DFT results

When Hf2ZrTiS8 (P-42m, No. 111) is calculated with HSE03, the theoretical band gap Eg is 1.33 eV. When cristobalite-like boron phosphate (-1.5% uniaxial strain along [110], other dimensions held) is calculated with PBE, the E_strain is 1.201 meV/atom and the uniaxial stress (tension positive) is -1.694 GPa. We ran SevenNet-l3i5 (machine-learned potential) on an ultrathin sheet of MnNiP2S6 (+1% uniaxial strain along a shortest lattice vector) and found that its E_strain is 0.421 meV/atom and its uniaxial stress as force per unit width (positive for tension) is 0.454 N/m. We ran PBEsol on CoAl (cobalt aluminide) (P2_13, No. 198) and found that its density is 6.076 g/cc, its average nearest-neighbor distance ⟨dNN⟩ is 2.361 Å, its lattice parameter a is 4.545 Å and its ⟨d⟩ from the Al site to its 13 NNs is 2.610 Å. As measured, CoAl (Pm-3m) has a density of 6.1 g/cm³. When rocksalt sodium fluoride (Fm-3m, No. 225) is calculated with r²SCAN, the theoretical lowest direct bandgap is 7.366 eV. As measured, it has a band gap of 11.5 eV. When RuFe (Pm-3m) is calculated with PBE, the volume is 12.9 Å³/atom. We ran PBE on CoCuSbP (P3m1, No. 156) (+1% biaxial strain in the (11-20) plane) and found that its lattice parameter a is 3.709 Å, its lattice constant c is 5.481 Å, its density is 7.073 g/cc, its average nearest-neighbor distance ⟨dNN⟩ is 2.377 Å, its distance from cobalt to the closest atom in its first coordination shell is 2.269 Å and its longest Co bond length in the first coordination shell is 2.595 Å. When ScNbP2 (Pmc2_1, No. 26) is calculated with MACE-MPA-0 (machine-learned potential), the heat of formation is -0.91 eV per atom. When In6S2Se3Te4 (Cm) is calculated with PET-OMat-S+D3(BJ) (machine-learned potential), the heat of formation is -0.41 eV per atom. When MgZn (Fd-3m, No. 227) is calculated with r²SCAN (remark: without LO-TO splitting), the ω_max(Γ) is 287 cm-1. We ran EAM (force field) on L10 iron palladium and found that its volume is 13.4 Å³/atom. We ran LDA on FePtNi2 (Fm-3m, No. 225) (remark: doubtful: a missing or small moment may come from starting with too little spin, or none) and found that its heat of formation is 0.16 eV per atom.